First-principles data

Task: estimate the RPBE result for triclinic In₂Ga₄ScAlSe₁₂ [P1, No. 1] (biaxially strained by +1.5% in the (010) plane).
Answer: mh* (harmonic average over directions) 0.695 m0

Q: What does PET-MAD-S 1.6 (machine-learned potential) give for Sc3YGaN5 [R3m]?
A: The volume per atom is 11.5 Å³/atom.

Task: estimate the DFT-PBE result for trigonal Ga₅AlP₆ [P3m1, No. 156].
Answer: mh* (harmonic average over directions) 0.267 m0

Q: What does DFT-PBEsol give for trigonal Co₇Pd₃ [P3m1, No. 156]?
A: The net spin moment is 1.35 μ_B/atom.

Task: estimate the rev-vdW-DF2 result for hcp Pd [P63/mmc] (-2% biaxial strain in the (10-10) plane).
Answer: N(E) within ~0.2 eV of EF 2.377 states/eV per atom, elastic strain energy 8.355 meV per atom and average in-plane stress (σxx + σyy)/2 (tensile > 0) -4.362 GPa

Q: What does PET-OMat-S (machine-learned potential) give for tetragonal OsTcO₆ [P4/mmm, No. 123]?
A: The bulk elastic modulus is 217 GPa.

Task: estimate the MACE-MPA-0 (machine-learned potential) result for NaYC2O6 [C2] (-1.6% uniaxial strain along [100]).
Answer: elastic strain energy 0.807 meV per atom and longitudinal stress in uniaxial tension (+) or compression (−) -1.297 GPa

Task: estimate the rev-vdW-DF2 result for monoclinic PbGeO₂ [Cm, No. 8].
Answer: volume per atom 17.3 Å³/atom

Q: What does DFT-PBE give for BaSnS3 [R3m]?
A: The volume per atom is 26.6 Å³/atom.

Task: estimate the DFT-PBEsol result for orthorhombic TlGaPAs [Pmm2, No. 25].
Answer: formation enthalpy -0.05 eV per atom

Task: estimate the DFT (LDA) result for rhombohedral Li₂TaNbO₆ [R-3, No. 148].
Answer: theoretical electronic band gap 2.71 eV

Task: estimate the PET-OMat-S (machine-learned potential) result for Heusler MgNi₂In (remark: without LO-TO splitting).
Answer: highest Γ-point phonon frequency 275 cm^-1

Task: estimate the WC result for monoclinic IrP₂ [P2₁/c, No. 14].
Answer: electron effective mass 0.86 m0

Q: What does DFT-PBEsol give for YScIn2N4 [Pm] (+1.5% biaxial strain in the (001) plane)?
A: The mh* (harmonic average over directions) is 0.668 m0, the elastic strain energy is 6.610 meV per atom and the average in-plane stress (σxx + σyy)/2 (tensile > 0) is 5.633 GPa.

Task: estimate the rev-vdW-DF2 result for rhombohedral NiSnBr₆ [R3, No. 146] (remark: doubtful).
Answer: mh* (harmonic average over directions) 2.764 m0

Task: estimate the PBE+U result for monoclinic RbCr₂F₇ [P2/m, No. 10].
Answer: formation enthalpy -3.06 eV per atom

Task: estimate the PET-MAD-S 1.6 (machine-learned potential) result for monoclinic Ge₄ScBi₃Te₁₀ [Pm, No. 6].
Answer: formation enthalpy -0.28 eV per atom

Measurements on NiSi2 (Fm-3m) find a volume of 13.17 Å³/atom (diffraction).
Q: What does PET-MAD-S 1.6 (machine-learned potential) give for fluorite-type NiSi₂?
A: The volume per atom is 12.9 Å³/atom.

Q: What does PET-OMAD-S (machine-learned potential) give for trigonal HfMoN₂ [P-3m1, No. 164]?
A: The bulk elastic modulus is 284 GPa.

Q: What does DFT-PBEsol give for trigonal ordered Sc₀.₅In₀.₅N [P3m1, No. 156]?
A: The volume per atom is 14.8 Å³/atom.

Q: What does MACE-MPA-0 (machine-learned potential) give for monoclinic ordered PtGe₀.₅Si₀.₅ [P2₁/m, No. 11]?
A: The polycrystalline shear modulus in the Voigt-Reuss-Hill approximation is 56.29 GPa and the polycrystalline Young's modulus (Hill) is 152.2 GPa.

Q: What does DFT-PBE give for cubic ordered Sc₀.₇₅In₀.₂₅N [Pm-3m, No. 221]?
A: The bulk elastic modulus is 189 GPa.

Task: estimate the hybrid DFT (HSE06) result for monoclinic ordered GeS₀.₂₅Se₀.₇₅ [Pm, No. 6] (P = 2 GPa).
Answer: theoretical smallest valence-to-conduction band gap at the same k-point 1.442 eV

Q: What does PET-OMAD-S (machine-learned potential) give for orthorhombic TiSi [Cmmm, No. 65] (biaxially strained by +3% in the (001) plane)?
A: The volume per atom is 14.6 Å³/atom.